DFT results

compound; space group; case; experiment; theory; remark; E_f [eV atom⁻¹]
monoclinic ordered Cs0.25Rb0.75BaI3; Pm, No. 6; -; -; PET-MAD-S 1.6 (machine-learned potential); -; -2.1
Ba2ZnWO6; Fm-3m; -; -; PBEsol; -; -2.6
monoclinic ordered MgGa1.5Al0.5O4; Cm, No. 8; -; -; SevenNet-0 (machine-learned potential); -; -2.4
chalcopyrite In0.5Ga0.5P; -; -; -; PBEsol; -; -0.3
rhombohedral Ti3InO6; R3, No. 146; -; -; SevenNet-0 (machine-learned potential); -; -2.6
orthorhombic ordered In0.2Ga0.8P0.4Sb0.6; Imm2, No. 44; -; -; LDA; -; -0.2
rhombohedral ordered Ga0.4Al0.6As0.8Sb0.2; R3m, No. 160; -; -; MACE-MPA-0 (machine-learned potential); -; -0.4
trigonal MoSi2C3; P3m1, No. 156; -; -; rSCAN; doubtful: it includes the strain energy of another functional's geometry; 0.0
monoclinic ScGa2Al3N6; C2/m, No. 12; -; -; MACE-MPA-0+D3(BJ) (machine-learned potential); -; -1.1
rhombohedral MnBi2Te4; R-3m, No. 166; -; -; SevenNet-l3i5 (machine-learned potential); doubtful: it includes the strain energy of another functional's geometry; -0.2
Al3NP2; Pm; -; -; PBEsol; -; -0.7
monoclinic In3Ga3P2Sb4; Cm, No. 8; -; -; PBE; -; -0.1
tetragonal ordered Sn0.75Ge0.25O2; I-42m, No. 121; -; -; PBE; -; -1.5
ordered HfSe0.75S0.25Te; -; ultrathin sheet; -; WC; doubtful: it includes the strain energy of another functional's geometry; -1.1
BaSr3Zr2O8; Amm2; -; -; r2SCAN; -; -3.4
orthorhombic RbBaI3; Pnma, No. 62; -; -; LDA; doubtful: it includes the strain energy of another functional's geometry; -2.0
monoclinic ordered Hf0.25Zr0.75SnS4; P2/m, No. 10; -; -; r2SCAN; -; -1.1
AuCuSn2; P-3m1; -; -; LDA; doubtful: it includes the strain energy of another functional's geometry; -0.2
C11b MoSi2; -; -; formation enthalpy = -131 kJ/mol (298 K, thermochemical tables); r2SCAN; doubtful: it includes the strain energy of another functional's geometry; -0.5
PbZrS3; Pnma; -; -; PET-OMAD-S+D3(BJ) (machine-learned potential); -; -1.3
monoclinic InScAl2O6; P21/c, No. 14; -; -; PBE; -; -2.6
monoclinic TaReS4; Pm, No. 6; ultrathin sheet, 1L; -; r2SCAN+rVV10; doubtful: it includes the strain energy of another functional's geometry; -1.0
Ru3AlSi2; P-3m1; -; -; PET-OMAD-S (machine-learned potential); -; -0.8
orthorhombic GaAl2Sb3; Imm2, No. 44; -; -; SevenNet-0+D3(BJ) (machine-learned potential); -; -0.1